First-principles data

With r²SCAN, we obtain for beta-silicon nitride a lattice constant a of 7.606 Å, a lattice constant c of 2.906 Å, a density of 3.201 g/cm³, a mean distance to the nearest neighbour of 1.732 Å and a mean distance from Si to its 4 nearest neighbours of 1.734 Å. Experiment gives it a = 7.604, c = 2.906 Å (295 K, diffraction) and a density of 3.2 g/cm³ (β, whisker).

With TM, we obtain for NiPtMoTi (Pmmm) a volume of 13.9 Å³ per atom.

Calculations on Rb$_{4}$H$_{4}$TeS$_{3}$ (P1) (using the K$_{4}$H$_{4}$TeS$_{3}$ cell parameters) with GGA-PBEsol yield a calculated band gap of 1.09 eV.

Calculations on B2 iron monosilicide (ε$_{biax}$ = -2% in the (110) plane) with r²SCAN (remark: doubtful: the average over energy may be far from the value at the Fermi level itself, and can even change the other way) yield a density of states within about 0.2 eV of the Fermi level of 0.244 states/eV per atom.

Calculations on Ga$_{2}$NP (P-4m2) with r²SCAN yield a density of 4.992 g/cm³, a mean distance to the nearest neighbour of 2.125 Å, a lattice constant a of 3.551 Å, a lattice constant c of 9.729 Å and a mean distance from the Ga site to its 4 nearest neighbours of 2.161 Å.

With PBEsol+D3(BJ)-ATM, we obtain for CsTaF$_{6}$ (cesium hexafluorotantalate(V)) (Fm-3m) a mean electronic relative permittivity of 1.737, a long-wavelength refractive index (mean over directions) of 1.318 and a birefringence (extraordinary less ordinary index) of 0.000.

Calculations on Sn$_{2}$Si$_{3}$Ge$_{5}$ (R3m) (+0.75% shear deformation between [0001] and [1-100]) with r²SCAN (remark: without LO-TO splitting) yield a highest zone-center phonon of 393 cm⁻¹.

Calculations on Al$_{2}$Ag$_{4}$La (I4/mmm) with r²SCAN+D3(BJ)-ATM+SOC yield a volume of 19.0 Å³ per atom.

Calculations on Mo$_{3}$CrZrTa (R3m) with HISS yield a calculated band gap of 0.00 eV.

Calculations on Cd$_{3}$Ca$_{2}$Se$_{4}$Te (Cm) (+2.25% strain along the [100] axis, no transverse cell relaxation) with r²SCAN yield a calculated band gap of 1.00 eV.

With LDA, we obtain for ZrHfO (P3m1) a volume of 14.9 Å³ per atom.

With GGA-PBEsol, we obtain for MgSr$_{2}$H$_{6}$ (P-3m1) a lowest optical phonon at the zone centre (negative if imaginary) of -113.6 cm⁻¹.

Calculations on ZrY$_{2}$O$_{3}$ (I4/mmm) with WC (remark: doubtful) yield a density of states within about 0.2 eV of the Fermi level of 0.338 states/eV per atom.

Calculations on Ga2SeTe2 (Cc) (-1.5% biaxial strain in the (010) plane, other dimensions held) with GGA-PBEsol yield a calculated band gap of 0.82 eV. Experiment gives unstrained Ga2SeTe2 (defect zincblende, vacancies without long-range order, F-43m) a band gap of 1.27 eV (optical transmission and reflectance).

Calculations on W$_{4}$Si$_{3}$Ge$_{5}$ (Imm2) with r²SCAN yield a volume of 14.4 Å³ per atom.

With rVV10+SOC, we obtain for V$_{2}$MnS$_{6}$ (C2/m) (remark: doubtful) a magnetic moment of 0.10 μB per atom.